Benchmark for DyCu2In (Fm-3m)

Volume: calculated: r2SCAN 17.74 Å³/atom | lab: 17.91 Å³/atom (diffraction)
Lattice constant a: calculated: PBEsol 6.534 Å | lab: 6.593 Å (MnCu2Al type)